Calculated properties

When CoPtRh2O6 (Cmmm) is calculated with r²SCAN+U, the maximum local moment m_max is 2.58 μ_B, the saturation magnetisation μ_0M_s is 0.15 T, the abs(P(E_F)) is 79 % and the energy gain of the FM state over the most stable alternative spin configuration is 47.6 meV per magnetic atom. We ran r²SCAN+rVV10 on Mn2PSe (C2, No. 5) and found that its maximum local moment m_max is 3.89 μ_B, its saturation magnetisation μ_0M_s is 0.00 T, its abs(P(E_F)) is 0.0 % and its energy gain of the FM state over the most stable alternative spin configuration is -23.7 meV per magnetic atom. We ran r²SCAN+U on Li3Ag2FeCl8 (C2/m, No. 12) and found that its maximum local moment m_max is 4.04 μ_B, its saturation magnetisation μ_0M_s is 0.00 T and its energy gain of the FM state over the most stable alternative spin configuration is -9 meV per magnetic atom. We ran r2SCAN on Np2In5Sn (P4/mmm) and found that its maximum local moment m_max is 3.83 μ_B, its saturation magnetisation μ_0M_s is 0.00 T, its abs(P(E_F)) is 0.0 % and its energy gain of the FM state over the most stable alternative spin configuration is -30 meV per magnetic atom. When Na4Fe5O10 (P1, No. 1) is calculated with r²SCAN+U (remark: the magnetic order is undecided), the maximum local moment m_max is 3.99 μ_B, the saturation magnetisation μ_0M_s is 0.00 T and the energy gain of the FM state over the most stable alternative spin configuration is -1 meV per magnetic atom. We ran r²SCAN+U on Ni3TeO6 (R-3, No. 148) and found that its maximum local moment m_max is 1.72 μ_B, its saturation magnetisation μ_0M_s is 0.00 T and its energy gain of the FM state over the most stable alternative spin configuration is -7 meV per magnetic atom. When Ni3TeO6 (R3) is measured, the ordered moment is 1.93 μB (for Ni, taken as equal on the three Ni sites, at 1.5 K, by neutron diffraction, on a powder). We ran r2SCAN on Lu2Ru2O7 (Fd-3m) (remark: the magnetic order is undecided) and found that its maximum local moment m_max is 1.18 μ_B and its saturation magnetisation μ_0M_s is 0.00 T. When BiMnSe2Br (R3m, No. 160) is calculated with r²SCAN+rVV10, the maximum local moment m_max is 4.47 μ_B, the saturation magnetisation μ_0M_s is 0.00 T and the energy gain of the FM state over the most stable alternative spin configuration is -2 meV per magnetic atom. We ran r2SCAN on NaRa2OsO6 (R-3m, No. 166) and found that its maximum local moment m_max is 0.47 μ_B, its saturation magnetisation μ_0M_s is 0.08 T, its abs(P(E_F)) is 100 % and its energy gain of the FM state over the most stable alternative spin configuration is 21 meV per magnetic atom. We ran PBE on Sc3Ga (Pm-3m) and found that its maximum local moment m_max is 0.32 μ_B, its saturation magnetisation μ_0M_s is 0.18 T, its abs(P(E_F)) is 43 % and its energy gain of the FM state over the most stable alternative spin configuration is 6.4 meV per magnetic atom. We ran r²SCAN+rVV10 on cubic spinel CuFe2O4 (remark: the magnetic order is undecided) and found that its maximum local moment m_max is 3.82 μ_B, its saturation magnetisation μ_0M_s is 0.16 T, its abs(P(E_F)) is 80 % and its energy gain of the FM state over the most stable alternative spin configuration is -32 meV per magnetic atom. As measured, it has a saturation magnetisation of 0.17 T (spinel, 293 K). When W2Co5Al3 (I4/m) is calculated with r2SCAN, the maximum local moment m_max is 1.30 μ_B, the saturation magnetisation μ_0M_s is 0.56 T, the abs(P(E_F)) is 98 % and the energy gain of the FM state over the most stable alternative spin configuration is 58 meV per magnetic atom. We ran r²SCAN+rVV10 on CrSiO2F2 (Cmcm, No. 63) and found that its maximum local moment m_max is 3.05 μ_B, its saturation magnetisation μ_0M_s is 0.00 T and its energy gain of the FM state over the most stable alternative spin configuration is -53 meV per magnetic atom. When Li4CrReO6 (C2, No. 5) is calculated with r²SCAN+rVV10, the maximum local moment m_max is 2.31 μ_B, the saturation magnetisation μ_0M_s is 0.00 T and the energy gain of the FM state over the most stable alternative spin configuration is -70 meV per magnetic atom. We ran r2SCAN on KCuCo2Se3 (Fmmm, No. 69) and found that its maximum local moment m_max is 2.06 μ_B, its saturation magnetisation μ_0M_s is 0.00 T and its energy gain of the FM state over the most stable alternative spin configuration is -7 meV per magnetic atom. When RbLaEuF6 (P3, No. 143) is calculated with r2SCAN (remark: the magnetic order is undecided), the maximum local moment m_max is 6.77 μ_B, the saturation magnetisation μ_0M_s is 0.57 T and the energy gain of the FM state over the most stable alternative spin configuration is 0.0 meV per magnetic atom. When MnF4 (Cmce, No. 64) is calculated with r²SCAN+rVV10, the maximum local moment m_max is 2.28 μ_B, the saturation magnetisation μ_0M_s is 0.00 T and the energy gain of the FM state over the most stable alternative spin configuration is -10 meV per magnetic atom. When LaBiIrO6 (P-1) is calculated with r2SCAN, the maximum local moment m_max is 0.79 μ_B, the saturation magnetisation μ_0M_s is 0.00 T and the energy gain of the FM state over the most stable alternative spin configuration is -182.8 meV per magnetic atom. When HfFeRu4Ge2 (I41/amd) is calculated with PBE, the maximum local moment m_max is 3.04 μ_B, the saturation magnetisation μ_0M_s is 0.41 T, the abs(P(E_F)) is 76 % and the energy gain of the FM state over the most stable alternative spin configuration is 48 meV per magnetic atom. When Co2O(SeO4)Cl (P21/m, No. 11) is calculated with r²SCAN+U, the maximum local moment m_max is 2.57 μ_B, the saturation magnetisation μ_0M_s is 0.00 T and the energy gain of the FM state over the most stable alternative spin configuration is -19 meV per magnetic atom. When LiCoPO4 (Pc) is calculated with PBE+U, the maximum local moment m_max is 2.50 μ_B, the saturation magnetisation μ_0M_s is 0.00 T and the energy gain of the FM state over the most stable alternative spin configuration is -2 meV per magnetic atom. When LiCoPO4 (olivine, Pnma) is measured, the ordered moment is 3.35 μB (for Co). When LiCoPO4 (olivine, orthorhombic, Pnma) is measured, the saturation moment per atom is 0.5143 μB (along b, pulsed-field magnetization). We ran r2SCAN on Na3CaCoFe3O8 (P1) and found that its maximum local moment m_max is 3.52 μ_B, its saturation magnetisation μ_0M_s is 0.11 T and its energy gain of the FM state over the most stable alternative spin configuration is -256 meV per magnetic atom. When CeOF (P4/nmm, No. 129) is calculated with r2SCAN, the maximum local moment m_max is 0.92 μ_B, the saturation magnetisation μ_0M_s is 0.25 T and the energy gain of the FM state over the most stable alternative spin configuration is 1 meV per magnetic atom. When Cr2Fe4Ge (R-3m, No. 166) is calculated with r2SCAN, the maximum local moment m_max is 2.77 μ_B, the saturation magnetisation μ_0M_s is 0.00 T, the abs(P(E_F)) is 0.0 % and the energy gain of the FM state over the most stable alternative spin configuration is -29 meV per magnetic atom.